Within vdW-DF3-opt1, silicon ditelluride (SiTe2) [No. 72] (+0.75% equibiaxial strain in (001)) is found to have an atomic volume of 33 A^3/atom.
Within BEEF-vdW, CuTa5 [No. 123] is found to have an atomic volume of 17 A^3/atom.
MgPdTe [F-43m] was studied in PET-MAD-S 1.6 (machine-learned potential), where its atomic volume equals 22 A^3/atom.
Within r2SCAN, Al6Ru3Ti2Hf [No. 44] is found to have an atomic volume of 15 A^3/atom.
Within LDA, In3Se2S2 [C2/m] (-3% biaxial strain in the (001) plane) is found to have an atomic volume of 22 A^3/atom.
zinc-blende SiGe (under 3 GPa pressure) was studied in GFN1-xTB (tight binding), where its atomic volume equals 22 A^3/atom.
CaNbO3 [I4/mcm] was studied in HSE06, where its atomic volume equals 12 A^3/atom.
AuLaGe2 [No. 166] was studied in r2SCAN, where its atomic volume equals 22 A^3/atom.
Mn2InGa [P4/mmm] was studied in PBEsol, where its atomic volume equals 14 A^3/atom.
LiBaScP2 [I-4m2] was studied in HSE06, where its atomic volume equals 23 A^3/atom.
Within PBE0, Al3Ir3ZrHf2Mg3 [No. 44] is found to have an atomic volume of 16 A^3/atom.
In2Zn2PtPdTi2 [No. 115] was studied in HISS, where its atomic volume equals 16 A^3/atom.
Within SevenNet-l3i5 (machine-learned potential), Zr3TiO8 [P-43m] is found to have an atomic volume of 11 A^3/atom.
TiSi3C4 [No. 38] (+1% equibiaxial strain in (001)) was studied in mBEEF, where its atomic volume equals 11 A^3/atom.
Pb5CdS2Se4 [No. 1] was studied in PBEsol (remark: doubtful: two programs disagree under PBEsol), where its atomic volume equals 27 A^3/atom.
ZnMgGe2As4 [No. 82] was studied in PBEsol+D3(BJ), where its atomic volume equals 23 A^3/atom.
cubic HfO2 [Fm-3m] was studied in PET-OMat-S (machine-learned potential), where its atomic volume equals 11 A^3/atom. Measurements on HfO2 (Fm-3m) find a volume of 11.15 Å³/atom (diffraction).
Ta8Si3C [No. 89] was studied in PBEsol, where its atomic volume equals 15 A^3/atom.
Within optB88-vdW, ZrSeTe [No. 164] is found to have an atomic volume of 29 A^3/atom.
Within AM05, Al3In2As3P2 [No. 160] (under 1.5 GPa pressure) is found to have an atomic volume of 24 A^3/atom.
β-magnesium arsenide [No. 164] was studied in PET-OMAD-S (machine-learned potential), where its atomic volume equals 21 A^3/atom. Measurements on Mg3As2 (Pn-3m) find a volume of 22.70 Å³/atom (diffraction).
CaLaYZn [I4/mmm] was studied in BEEF-vdW, where its atomic volume equals 32 A^3/atom.
Within r2SCAN, Zn4CdTe5 [No. 160] is found to have an atomic volume of 30 A^3/atom.
Al2B3N5 [No. 44] (-1% equibiaxial strain in (001)) was studied in TM, where its atomic volume equals 7 A^3/atom.
Within PET-MAD-S 1.6+D3(BJ) (machine-learned potential), rhodium tribromide (RhBr3) [No. 12] (under 2 GPa pressure) is found to have an atomic volume of 24 A^3/atom.
Within PBEsol, FrAu3S2 [C2/m] is found to have an atomic volume of 29 A^3/atom.
NiBa2Si3 [No. 25] was studied in r²SCAN+rVV10, where its atomic volume equals 24 A^3/atom.
Within r²SCAN+D3(BJ), As4Se3Te3 [No. 8] is found to have an atomic volume of 26 A^3/atom.
Within r²SCAN-L, AgMgSe2O6 [No. 12] (-1.2% uniaxial deformation along [100]) is found to have an atomic volume of 15 A^3/atom.
Within HSE06, KNaAg2C4N4 [P2/m] (at 8 GPa) is found to have an atomic volume of 15 A^3/atom.
niobium metal (Nb) (+1.5% uniaxial deformation along [001]) was studied in MEAM (force field), where its atomic volume equals 18 A^3/atom. Measurements on unstrained Nb (Im-3m) find a volume of 18.07 Å³/atom (diffraction).
LuTeCl [No. 129] was studied in PBEsol+U, where its atomic volume equals 23 A^3/atom.